Computed values

According to r²SCAN, HgP4 (P41212) has a density of 5.135 g/cm³, a mean distance to the nearest neighbour of 2.278 Å, a lattice constant a of 5.249 Å, a lattice constant c of 15.23 Å and a mean distance from the Hg site to its 6 nearest neighbours of 2.810 Å.
At the r²SCAN level, ZnKCO3F (P-6m2) shows a density of 3.495 g/cm³, a mean distance to the nearest neighbour of 1.682 Å, a lattice constant a of 4.976 Å, a lattice constant c of 4.066 Å and a mean distance from the Zn site to its 2 nearest neighbours of 2.033 Å.
At the PBE+D3(BJ) level, W3MoS2Se6 (Pm) shows a density of 8.572 g/cm³, a mean distance to the nearest neighbour of 2.490 Å, a lattice constant a of 5.619 Å, a lattice constant b of 3.244 Å, a lattice constant c of 12.60 Å and a β of the conventional cell of 90.01 °.
According to GGA-PBEsol, BaCaZrTiO6 (F-43m) has a density of 5.249 g/cm³, a mean distance to the nearest neighbour of 2.147 Å, a lattice constant a of 8.052 Å and a mean distance from the Ca site to its 12 nearest neighbours of 2.847 Å.
At the GGA-PBE level, TaC (P63/mmc) shows a density of 12.14 g/cm³, a mean distance to the nearest neighbour of 2.144 Å, a lattice constant a of 3.713 Å, a lattice constant c of 4.422 Å and a mean distance from the Ta site to its 5 nearest neighbours of 2.171 Å. Measurements on TaC (fcc, Fm-3m) find a density of 14.5 g/cm³.
At the PBE+D3(BJ) level, SbInSe2Te (R3m) shows a density of 6.310 g/cm³, a mean distance to the nearest neighbour of 2.854 Å, a lattice constant a of 4.121 Å, a lattice constant c of 28.02 Å and a mean distance from the In site to its 6 nearest neighbours of 2.898 Å.
According to r²SCAN, TaNbP2 (R-3m) has a density of 8.630 g/cm³, a mean distance to the nearest neighbour of 2.523 Å, a lattice constant a of 3.569 Å, a lattice constant c of 17.58 Å and a mean distance from the P site to its 6 nearest neighbours of 2.528 Å.
At the rev-vdW-DF2 level, MgSiO3 (R3m) shows a density of 2.972 g/cm³, a mean distance to the nearest neighbour of 1.845 Å, a lattice constant a of 2.964 Å, a lattice constant c of 22.11 Å and a mean distance from the Si site to its 6 nearest neighbours of 1.906 Å. As measured, MgSiO3 (enstatite, Pbca) has a density of 3.2 g/cm³ (approximate value).
According to GGA-PBEsol, Zn3CdMgTe5 (R3m) has a density of 5.333 g/cm³, a mean distance to the nearest neighbour of 2.663 Å, a lattice constant a of 4.388 Å, a lattice constant c of 54.39 Å and a mean distance from the Te site to its 4 nearest neighbours of 2.700 Å.
According to GGA-PBEsol, AlN (P-6m2) has a density of 3.853 g/cm³, a mean distance to the nearest neighbour of 2.073 Å, a lattice constant a of 2.818 Å, a lattice constant c of 2.569 Å and a shortest distance from Al to another atom of 2.073 Å. Measurements on AlN (point group 6mm, P63mc) find a density of 3.26 g/cm³.
According to GGA-PBEsol, AlCuAu2 (I-4m2) has a density of 13.50 g/cm³, a mean distance to the nearest neighbour of 2.688 Å, a lattice constant a of 3.801 Å, a lattice constant c of 8.251 Å and a mean distance from the Au site to its 12 nearest neighbours of 2.766 Å.
According to GGA-PBEsol, Sn6In2AgAu (C2) has a density of 8.389 g/cm³, a mean distance to the nearest neighbour of 2.846 Å, a lattice constant a of 6.604 Å, a lattice constant b of 11.84 Å, a lattice constant c of 6.318 Å and a β of the conventional cell of 91.81 °.
At the GGA-PBEsol level, rock-salt CsF (Fm-3m) shows a density of 4.777 g/cm³, a mean distance to the nearest neighbour of 2.978 Å, a lattice constant a of 5.955 Å and a mean distance from the Cs site to its 6 nearest neighbours of 2.978 Å. In experiments on it, the density is 4.64 g/cm³ (single crystal) and a = 6.01 Å (cF8).
According to GGA-PBE, α-CsCl (-0.75% biaxial strain in the (110) plane) has a density of 3.791 g/cm³, a mean distance to the nearest neighbour of 3.615 Å, a shortest distance from Cl to its first shell of neighbours of 3.615 Å, a longest distance from Cl to its first shell of neighbours of 3.648 Å and a strain normal to the (110) plane of 0.612 %. In the lab, unstrained CsCl (Pm-3m) shows a density of 3.988 g/cm³ (single crystal, 298 K).
According to GGA-PBE, CuNi3 (Pmmm) has a density of 8.964 g/cm³, a mean distance to the nearest neighbour of 2.479 Å, a lattice constant a of 2.502 Å, a lattice constant b of 3.530 Å, a lattice constant c of 5.026 Å and a mean distance from the Ni site to its 12 nearest neighbours of 2.501 Å.
According to GGA-PBEsol, TiNiSb (F-43m) has a density of 7.483 g/cm³, a mean distance to the nearest neighbour of 2.543 Å, a lattice constant a of 5.874 Å and a mean distance from the Ti site to its 4 nearest neighbours of 2.543 Å. Experimentally, it has a = 5.878 Å (diffraction).
At the GGA-PBEsol level, YSc2AlN4 (I4/mmm) shows a density of 4.750 g/cm³, a mean distance to the nearest neighbour of 2.142 Å, a lattice constant a of 4.567 Å, a lattice constant c of 8.779 Å and a mean distance from the Al site to its 6 nearest neighbours of 2.197 Å.
At the GGA-PBE level, NiBi4 (P4/nbm) shows a density of 10.75 g/cm³, a mean distance to the nearest neighbour of 2.872 Å, a lattice constant a of 6.581 Å, a lattice constant c of 6.384 Å and a mean distance from the Ni site to its 8 nearest neighbours of 2.872 Å.
According to r2SCAN+D3(BJ), SnCl4 (P2/c) has a density of 3.257 g/cm³, a mean distance to the nearest neighbour of 2.396 Å, a lattice constant a of 6.306 Å, a lattice constant b of 7.192 Å, a lattice constant c of 6.183 Å and a β of the conventional cell of 108.7 °.
According to GGA-PBEsol, CuAl (R-3m) has a density of 5.642 g/cm³, a mean distance to the nearest neighbour of 2.582 Å, a lattice constant a of 2.748 Å, a lattice constant c of 12.23 Å and a mean distance from the Al site to its 12 nearest neighbours of 2.665 Å. Experimentally, CuAl (η, C2/m) has a density of 5.31 g/cm³.
According to GGA-PBE, Hg2SSe (R-3m) has a density of 9.221 g/cm³, a mean distance to the nearest neighbour of 2.829 Å, a lattice constant a of 4.020 Å, a lattice constant c of 19.77 Å and a mean distance from the Hg site to its 6 nearest neighbours of 2.847 Å.
At the r²SCAN level, Rb2ZnCoCl6 (P-3m1) shows a density of 3.316 g/cm³, a mean distance to the nearest neighbour of 2.652 Å, a lattice constant a of 7.023 Å, a lattice constant c of 5.954 Å and a mean distance from the Co site to its 6 nearest neighbours of 2.435 Å.
At the rVV10 level, Ga2Se2Te (R-3m) shows a density of 5.687 g/cm³, a mean distance to the nearest neighbour of 2.654 Å, a lattice constant a of 3.864 Å, a lattice constant c of 28.79 Å and a mean distance from the Ga site to its 6 nearest neighbours of 2.805 Å.
At the DFT-LDA level, Au3In4 (I4/mmm) shows a density of 12.28 g/cm³, a mean distance to the nearest neighbour of 2.938 Å, a lattice constant a of 3.217 Å, a lattice constant c of 27.43 Å and a mean distance from the Au site to its 12 nearest neighbours of 3.032 Å.
According to GGA-PBE, Tl2Pb2FeO6 (I4/mmm) has a density of 9.634 g/cm³, a mean distance to the nearest neighbour of 2.246 Å, a lattice constant a of 3.791 Å, a lattice constant c of 23.39 Å and a mean distance from the Fe site to its 4 nearest neighbours of 1.895 Å.
According to r²SCAN, Li3SbS4 (I-43m) has a density of 2.813 g/cm³, a mean distance to the nearest neighbour of 2.512 Å, a lattice constant a of 6.838 Å and a mean distance from the Li site to its 4 nearest neighbours of 2.814 Å.
According to GGA-PBE, Zn3CdTe4 (Cm) (at 12 GPa) has a density of 6.992 g/cm³ and a mean distance to the nearest neighbour of 2.541 Å.
At the PBE+D3(BJ) level, AuInCl4 (C2/m) shows a density of 4.887 g/cm³, a mean distance to the nearest neighbour of 2.564 Å, a lattice constant a of 11.69 Å, a lattice constant b of 3.800 Å, a lattice constant c of 7.031 Å and a β of the conventional cell of 99.21 °.
At the GGA-PBE level, WP (Fm-3m) shows a density of 11.65 g/cm³, a mean distance to the nearest neighbour of 2.483 Å, a lattice constant a of 4.966 Å and a shortest distance from W to another atom of 2.483 Å. When WP (MnP type, Pnma) is measured, the density is 12.06 g/cm³ (direct density measurement).
According to GGA-PBE, WSi2 (Fddd) has a density of 8.400 g/cm³, a mean distance to the nearest neighbour of 2.491 Å, a lattice constant a of 4.952 Å, a lattice constant b of 9.054 Å, a lattice constant c of 16.93 Å and a shortest distance from W to another atom of 2.542 Å. In the lab, WSi2 (C11b, I4/mmm) shows a density of 9870 kg/m³, or 9.87 g/cm³.
At the GGA-PBEsol level, Au4LaKO8 (I-4) shows a density of 9.273 g/cm³, a mean distance to the nearest neighbour of 2.086 Å, a lattice constant a of 6.210 Å, a lattice constant c of 10.16 Å and a mean distance from the K site to its 8 nearest neighbours of 2.716 Å.
At the GGA-PBEsol level, Ca6As2Cl3Br3 (P4mm) shows a density of 3.168 g/cm³, a mean distance to the nearest neighbour of 2.848 Å, a lattice constant a of 5.782 Å and a lattice constant c of 11.54 Å.